LDA run on CaRu3SnGe [P-6m2] finished: magnetization M = 0.00 μB per atom
EAM (force field) run on AuTa₄ [Fmmm] (remark: doubtful: it relaxed to a cell whose proportions differ from the given one's by over 8%) finished: bulk elastic modulus = 168 GPa
DD-r²SCANH run on TlGeSbI₆ [P312] finished: calculated smallest direct gap = 2.583 eV
r2SCAN run on Cd₂BaO₃ [Immm] finished: highest zone-center phonon frequency of the computed cell = 526.5 cm^-1
r2SCAN run on AgCsBr₂ [P4/mmm] finished: average volume per atom = 37.4 Å³ per atom; vs lab value: AgCsBr2 (Cmcm): volume 33.86 Å³/atom (diffraction)
BEEF-vdW run on ordered LiMg₀.₅Zn₀.₅As [P4̄m2] finished: electron band mass = 0.09 m_e
HSE06 run on CuK₃C₄N₄ [R3c] finished: calculated smallest direct gap = 5.659 eV
r2SCAN run on NiAl3 [C2/m], +2% uniaxial strain along [100], other dimensions held finished: average nearest-neighbor distance = 2.582 Å, minimum first-shell distance around Al = 2.558 Å, largest Al–ligand distance in the first coordination shell = 2.866 Å
SOGGA11 run on CuRu₂W [Pmmm] finished: lowest Γ-point phonon frequency excluding acoustic modes (imaginary reported as negative) = -36.13 cm^-1
LDA run on NiSrSi [P4/nmm] finished: average volume per atom = 21.6 Å³ per atom
AM05 run on RhZrTi₄ [P4/mmm] finished: DOS within ~0.2 eV of EF = 1.013 states/eV per atom
PBEsol run on SnPtSb [Pmn2₁] finished: bulk elastic modulus = 104 GPa
HSE06 run on ordered Sr₂Si₀.₅Ge₀.₅O₄ [F222], applied [100]–[001] shear of +0.75% finished: average nearest-neighbor distance = 1.924 Å, minimum first-shell distance around O = 1.648 Å, largest O–ligand distance in the first coordination shell = 1.758 Å
GW (G0W0 from PBE) run on ordered Na₀.₅Cs₀.₅LaTe₂ [P2/m], cell parameters taken from NaLa₂TlTe₄ finished: calculated smallest direct gap = 2.104 eV
r2SCAN run on Cu₆As₂O₆SeS [R3] finished: average volume per atom = 17.6 Å³ per atom
OFR2 run on MoPt2-type Pt₂W, (001) plane strained biaxially by +2% finished: DOS within ~0.2 eV of EF = 0.569 states/eV per atom, average Fermi velocity = 5.464 10⁵ m/s, strain energy Es = 21.96 meV per atom, ⟨σ∥⟩ (tension positive) = 11.45 GPa